First-principles data

r²SCAN+U and HSE06 predicts that monoclinic BaMo2O3(PO4)(P2O7) (#9) has a C44 of 31.0 GPa, a C55 of 48.0 GPa, a C66 of 41.5 GPa, a C15 of -1.5 GPa, a C25 of 1.2 GPa and a C35 of 21.2 GPa.
r²SCAN+rVV10 and r²SCAN predicts that monoclinic AgZnInTe3 (#8) has a C46 of -5.0 GPa.
r²SCAN+rVV10 and r²SCAN gives tetragonal AgIn4GaSe8 (#111) a C11 of 50.6 GPa, a C12 of 31.7 GPa, a C13 of 25.9 GPa, a C33 of 41.4 GPa, a C44 of 18.7 GPa and a C66 of 26.7 GPa.
r²SCAN gives monoclinic Al9Si2O16(BO3) (#8) a C46 of 5.7 GPa.
r²SCAN gives orthorhombic KSr(BH4)3 (#33) a C11 of 27.7 GPa, a C12 of 7.0 GPa, a C13 of 9.2 GPa, a C22 of 22.5 GPa, a C23 of 10.0 GPa and a C33 of 29.0 GPa.
r²SCAN gives bertrandite Be4Si2O7(OH)2 a C44 of 95.8 GPa, a C55 of 59.3 GPa and a C66 of 64.8 GPa.
r²SCAN+rVV10 and r²SCAN gives orthorhombic Ba2MgSbAs (#36) a C11 of 75.9 GPa, a C12 of 24.1 GPa, a C13 of 22.7 GPa, a C22 of 55.5 GPa, a C23 of 27.3 GPa and a C33 of 37.5 GPa.
r²SCAN+rVV10 and r²SCAN predicts that monoclinic Ag2CdSiTe3Se (#8) has a C11 of 68.4 GPa, a C12 of 30.7 GPa, a C13 of 40.2 GPa, a C22 of 72.5 GPa, a C23 of 40.8 GPa and a C33 of 56.6 GPa.
r²SCAN gives wurtzite ZnS a C11 of 128 GPa, a C12 of 59.1 GPa, a C13 of 45.0 GPa, a C33 of 152 GPa and a C44 of 29.6 GPa. As measured, ZnS (P63mc) has a C11 of 124 GPa (single crystal, ultrasonic), a C12 of 66.3 GPa, a C13 of 50.9 GPa, a C33 of 138 GPa (single crystal, ultrasonic) and a C44 of 28.6 GPa.
r²SCAN gives hexagonal YScO3 (#185) a C11 of 250 GPa, a C12 of 125 GPa, a C13 of 107 GPa, a C33 of 280 GPa and a C44 of 87.4 GPa.
r²SCAN gives orthorhombic SrGe6N8 (#44) a C11 of 204 GPa, a C12 of 79.3 GPa, a C13 of 39.9 GPa, a C22 of 228 GPa, a C23 of 64.3 GPa and a C33 of 280 GPa.
r²SCAN predicts that tetragonal Ag2BeSiSe4 (#82) has a C16 of 0.1 GPa.
r²SCAN predicts that trigonal SrNbVO6 (#143) has a C11 of 208 GPa, a C12 of 97.5 GPa, a C13 of 52.9 GPa, a C33 of 105 GPa, a C44 of 40.3 GPa and a C14 of -7.4 GPa.
r²SCAN+rVV10 and r²SCAN predicts that monoclinic AsOF (#4) has a C46 of -5.1 GPa.
r²SCAN predicts that monoclinic BaGaAlO4 (#5) has a C44 of 50.5 GPa, a C55 of 47.9 GPa, a C66 of 31.6 GPa, a C15 of 15.5 GPa, a C25 of -2.8 GPa and a C35 of 6.3 GPa.
r²SCAN gives monoclinic CaLaGa3S7 (#4) a C44 of 29.5 GPa, a C55 of 20.3 GPa, a C66 of 13.2 GPa, a C15 of 0.6 GPa, a C25 of 3.5 GPa and a C35 of 0.9 GPa.
r²SCAN predicts that tetragonal SrCaGe2N4 (#82) has a C11 of 288 GPa, a C12 of 75.6 GPa, a C13 of 91.2 GPa, a C33 of 119 GPa, a C44 of 81.9 GPa and a C66 of 35.5 GPa.
r²SCAN gives RbBe2(BO3)F2 (R32) a C11 of 226 GPa, a C12 of 62.7 GPa, a C13 of 22.7 GPa, a C33 of 35.0 GPa, a C44 of 21.8 GPa and a C14 of 9.2 GPa.
r²SCAN predicts that orthorhombic LaBiAl2O6 (#44) has a C44 of 150 GPa, a C55 of 62.6 GPa and a C66 of 146 GPa.
r²SCAN predicts that hexagonal Nd3CuSnS7 (#173) has a C11 of 112 GPa, a C12 of 36.4 GPa, a C13 of 50.5 GPa, a C33 of 52.3 GPa and a C44 of 33.5 GPa.
r²SCAN predicts that orthorhombic CdBeO2 (#33) has a C44 of 71.4 GPa, a C55 of 48.1 GPa and a C66 of 74.7 GPa.
r²SCAN+rVV10 and r²SCAN predicts that orthorhombic MgHg2Te3 (#36) has a C11 of 57.5 GPa, a C12 of 35.3 GPa, a C13 of 28.0 GPa, a C22 of 58.0 GPa, a C23 of 28.6 GPa and a C33 of 71.6 GPa.
r²SCAN+rVV10 and r²SCAN predicts that orthorhombic Sr2YAlTe5 (#36) has a C44 of 14.7 GPa, a C55 of 31.1 GPa and a C66 of 20.7 GPa.
r²SCAN+U and HSE06 predicts that rhombohedral In2AlCrO6 (#146) has a C11 of 376 GPa, a C12 of 165 GPa, a C13 of 117 GPa, a C33 of 255 GPa, a C44 of 102 GPa and a C14 of 6.4 GPa.
r²SCAN+rVV10 and r²SCAN predicts that Tl3SbS3 (R3m) has a C11 of 41.2 GPa, a C12 of 14.0 GPa, a C13 of 18.8 GPa, a C33 of 36.1 GPa, a C44 of 9.8 GPa and a C14 of -0.4 GPa.
r²SCAN gives Hg4OF6 (P63mc) a C11 of 131 GPa, a C12 of 94.3 GPa, a C13 of 77.4 GPa, a C33 of 123 GPa and a C44 of 15.1 GPa.
r²SCAN+rVV10 and r²SCAN predicts that orthorhombic BaSrMgAs2 (#36) has a C11 of 81.8 GPa, a C12 of 15.9 GPa, a C13 of 27.8 GPa, a C22 of 54.3 GPa, a C23 of 34.0 GPa and a C33 of 70.3 GPa.
r²SCAN predicts that monoclinic AgScV2O7 (#5) has a C44 of 52.3 GPa, a C55 of 52.8 GPa, a C66 of 27.4 GPa, a C15 of -8.4 GPa, a C25 of 14.9 GPa and a C35 of 14.0 GPa.
r²SCAN predicts that Al2O3 (Pna21) has a C11 of 418 GPa, a C12 of 163 GPa, a C13 of 129 GPa, a C22 of 372 GPa, a C23 of 132 GPa and a C33 of 378 GPa.
r²SCAN+U and HSE06 predicts that monoclinic Ba3CaMo2O9 (#5) has a C44 of 75.0 GPa, a C55 of 78.0 GPa, a C66 of 70.0 GPa, a C15 of -9.7 GPa, a C25 of 12.5 GPa and a C35 of 3.4 GPa.
r²SCAN gives orthorhombic LiNdTi2O6 (#26) a C11 of 279 GPa, a C12 of 117 GPa, a C13 of 108 GPa, a C22 of 274 GPa, a C23 of 68.5 GPa and a C33 of 187 GPa.
r²SCAN+rVV10 and r²SCAN gives Se2O2F2 (C2) a C46 of -1.9 GPa.